DFT results

Task: estimate the HSE06 result for the (11-20) NaGeP surface in P63mc, No. 186 (d_slab = 3.6 Å).
Answer: ionization potential 4.02 eV

Task: estimate the r²SCAN result for the (010) Ag2BaGeS4 surface in I222, No. 23 (d_slab = 10.3 Å).
Answer: ionization potential 5.38 eV

Task: estimate the HSE06 result for the (100) surface of TaNb2Si2 in P4/mbm (13.4 Å film).
Answer: near-Fermi-level density of states (DOS, window half-width ≈ 0.2 eV) 0.364 states/eV per atom

Task: estimate the r²SCAN result for the (10-10) TaTi5 surface in P-62m, No. 189 (d_slab = 4.3 Å).
Answer: work function Φ 3.30 eV

Task: estimate the r²SCAN result for a neutral Ni-site vacancy (V_Ni) (next to 8 Mg and 6 Ni) in Ni4ScMg3 in P4/mmm, No. 123 (periodic cell with 32 atoms).
Answer: average outward movement of the atoms coordinating the defect site 0.006 Å and largest atomic shift in the host crystal 0.116 Å

Task: estimate the r²SCAN result for the (0001) Cu3Pd3Cr surface in P63/m, No. 176 (d_slab = 11.0 Å) (remark: not the ground state).
Answer: work function Φ 4.87 eV

Task: estimate the r²SCAN result for the (001) surface plane of halite (sodium chloride) (d_slab = 5.6 Å).
Answer: CBM depth below vacuum 1.20 eV
In experiments on NaCl (Fm-3m), the electron affinity is 0.8 eV (published photoelectric threshold minus luminescence-excitation gap).

Q: What does DSH give for a neutral Se vacancy in Zn7S5Se2 in Imm2 (28-atom cell)?
A: The theoretical maximum gap around the Fermi energy is 2.849 eV and the theoretical HOMO-LUMO gap is 2.849 eV.

Task: estimate the HISS result for the (001) Al5Se8 surface in F-43m, No. 216 (d_slab = 10.4 Å).
Answer: theoretical energy band gap 0.00 eV

Task: estimate the GGA-PBEsol result for the (110) AcSCl surface in F-43m, No. 216 (d_slab = 22.1 Å).
Answer: ionization potential 5.00 eV

Q: What does HSE06 give for the (001) Ni2Co surface in C2/c, No. 15 (d_slab = 12.0 Å)?
A: The theoretical energy band gap is 0.00 eV.

Q: What does MACE-MPA-0 (machine-learned potential) give for Al6Ni6Pt2RuCo in Imm2, No. 44?
A: The VRH shear modulus G is 53.76 GPa, the Hill-averaged Young's modulus is 146.5 GPa, the highest Γ-point phonon frequency of the simulation cell is 337.9 1/cm, the Poisson's ratio from the Hill-averaged bulk and shear moduli is 0.362, the polycrystalline longitudinal sound velocity is 5.321 km s⁻¹ and the transverse elastic wave velocity in the polycrystal is 2.472 km s⁻¹.